Computed values

Q: What does r2SCAN+D3(BJ) give for W3S2Se2Te2 (space group P3m1, #156)?
A: The cell volume per atom is 21.7 A^3/atom.

Task: estimate the GGA-PBEsol result for Mg7Se5Te2 (space group R3m).
Answer: cell volume per atom 28.1 A^3/atom

Task: estimate the MACE-MPA-0 (machine-learned potential) result for Ba3CaSn2O9 (space group P-3m1, #164).
Answer: cell volume per atom 15.8 A^3/atom

Experimentally, C5H6O2 (P21/c) at ambient pressure has a volume of 9.14 Å³/atom (163 K, diffraction).
Task: estimate the BEEF-vdW result for C5H6O2 (space group P2_1/c, #14) (at 3 GPa).
Answer: cell volume per atom 8.2 A^3/atom